DFT results

crystal, space group, case, experiment, theory, remark, result
ordered CdSn₀.₅Ge₀.₅P₁.₅As₀.₅, P1, -, -, r2SCAN, -, mean distance from Sn to its 4 nearest neighbours 2.545 Å
Au₂CoInPd, P3m1, "substitutional Hg impurity at the In site, sublattice concentration 1/6", -, r2SCAN, -, lattice constant a 4.312 Å; lattice constant c 5.672 Å; mean distance from the doped site to its 11 nearest neighbours 2.978 Å; change in volume per atom 0.178 %
stannite Cu₂HgSiTe₄, -, "substitutional As impurity at the Te site, sublattice concentration 1/16", -, GAM, -, calculated widest gap near the Fermi level 0.262 eV; calculated gap between filled and empty levels 0.000 eV
Sc₃Te₄, Pbam, -, -, HSE12s, -, density of states within about 0.4 eV of the Fermi level 0.284 states/eV per atom
SrCu2O4, I41/a, "Pt substituting for Cu, 1 in 8", -, DD-RSH-CAM, doubtful, calculated widest gap near the Fermi level 1.438 eV
CuO₂Rb, Cmcm, "(100) slab, 9.7 Å thick film", -, r2SCAN, -, ionization energy 3.6 eV
scheelite-type CaMoO4, I41/a, "Na substituting for Mo, 1 in 4", "undoped CaMoO4 (tetragonal scheelite, I41/a): band gap = 3.79 eV (powder, UV-vis diffuse reflectance)", r²SCAN+rVV10, doubtful, calculated widest gap near the Fermi level 1.484 eV
AuSiY, P-62m, "(10-10) slab, 18.0 Å thick film", -, r2SCAN, -, density of states within about 0.2 eV of the Fermi level 0.233 states/eV per atom
ScAl3N4, Amm2, "neutral Al vacancy (site 1 of 2), 64-atom cell, from the pure elements", -, HSE06, -, formation energy 9.3 eV
Al₄As₃Ga₂P₃, P3m1, "substitutional Hg impurity at the Al site (site 4 of 4), sublattice concentration 1/16", -, TASK, "doubtful: the moment doesn't fit the electron count, so bands are partly filled on this k-mesh", calculated widest gap near the Fermi level 1.942 eV; calculated gap between filled and empty levels 0.000 eV
WMnNi2, I4/mmm, -, -, PBEsol, -, lattice constant a 3.543 Å; lattice constant c 7.474 Å; density 12.61 g/cm³; mean distance to the nearest neighbour 2.505 Å; shortest distance between two atoms 2.505 Å
Sr2Ti3O8, C2/m, "Ta substituting for Ti (site 2 of 2), 1 in 6", -, r²SCAN-L, -, calculated widest gap near the Fermi level 2.908 eV; calculated gap between filled and empty levels 0.000 eV